DFT results

Crystal; Space group; System; Functional; Remark; Total magnetic moment per atom [μB/atom]; expt.
Mo3PtSe8; R-3; -; DFT-LDA; -; 0.26; -
cubic MnAl; Pm-3m, No. 221; biaxial ε∥ = -1.6%, (110) plane; optPBE-vdW; -; 0.92; -
monoclinic NiP2O6; C2/m, No. 12; lattice fixed to that of NiV2O6; PBEsol+U; -; 0.22; -
ZnCo3Ge2; P6/mmm; -; HSE06 hybrid DFT; -; 0.63; -
cubic Ti2CrFe; Fm-3m, No. 225; -; r2SCAN+SOC; doubtful; 0.47; -
rhombohedral TiVMo2O6; R3, No. 146; -; DFT-LDA; doubtful; 0.10; -
Fe2Sb2O7; C2/m; -; HSE06 hybrid DFT; not the ground state; 0.73; -
HfZr2VN4; P2/m; -; HSE06 hybrid DFT; -; 0.21; -
orthorhombic Co9CuPd2; Immm, No. 71; -; GAM; -; 1.46; -
tetragonal Fe2PtPd; P4/mmm, No. 123; biaxial ε∥ = +0.8%, (001) plane; r2SCAN meta-GGA; -; 1.78; -
hexagonal CeSH; P6_3/mmc, No. 194; lattice fixed to that of CeSeH; r2SCAN meta-GGA; -; 0.33; -
tetragonal TbSCl; P4/nmm, No. 129; -; WC; -; 2.00; -
tetragonal TaZrCrRu; P4mm, No. 99; -; r2SCAN+rVV10; -; 0.20; -
cubic Ba2IrZnO6; Fm-3m, No. 225; +2% equibiaxial strain in (001), other strain components zero; DFT-LDA; not the ground state; 0.22; -
monoclinic FeC2N2SeS; Cm, No. 8; -; DFT-LDA; not the ground state; 0.57; -
L10 MnPd; -; under uniaxial strain of -2.25% in the [110] direction; TM; -; 0.00; -
orthorhombic Zr2Ta2CoIrSi4; C222, No. 21; -; r2SCAN meta-GGA; -; 0.20; -
tetragonal MgV2Rh3; P4/mmm, No. 123; -; WC; -; 0.00; -
L21 MnRu2Sn; -; -; DFT-LDA; not the ground state; 0.76; -
orthorhombic Sr2Pd2FeRuGe4; C222, No. 21; -; HSE06 hybrid DFT; doubtful: the cell isn't fully relaxed; 0.32; -
orthorhombic MnMo2Al3; Cmmm, No. 65; -; r2SCAN meta-GGA; not the ground state; 0.00; -
hexagonal FeGeN2; P6_3/mmc, No. 194; -; HSE06 hybrid DFT; -; 0.54; -
trigonal Mo3SSe3Te2; P3m1, No. 156; lattice fixed to that of Zr3SSe3Te2; r2SCAN+SOC; doubtful: the run may have ended in a false, metastable or unconverged electronic or spin state; 0.03; -
CoPdCu2N; P4/mmm; -3% biaxial strain in the (001) plane; DFT (PBEsol); -; 0.30; -
rhombohedral BiCrF6; R-3, No. 148; -; PBEsol+SOC; -; 0.37; -
rhombohedral Mo2PdTe3Se3; R3, No. 146; -; MS-PBEl; -; 0.00; -
VFeBi; P63/mmc; -; OFR2; doubtful; 0.62; -
cubic MoRuNiAl; F-43m, No. 216; lattice fixed to that of TiRuNiAl; rMS-RPBEl; -; 0.29; -
tetragonal FeBi2; I4/mcm, No. 140; -; HSE06 hybrid DFT; -; 1.01; -
cubic Co4Ti3Mn; Im-3m, No. 229; -; r2SCAN meta-GGA; -; 0.84; -
tetragonal VSn3; I4/mmm, No. 139; -; r2SCAN meta-GGA; -; 0.79; -
L10 NiFe; P4/mmm; -1.5% uniaxial strain along [100]; HSE06 hybrid DFT; -; 2.06; unstrained NiFe (alloy, Fm-3m): saturation moment per atom 1.64 μB (magnetic induction)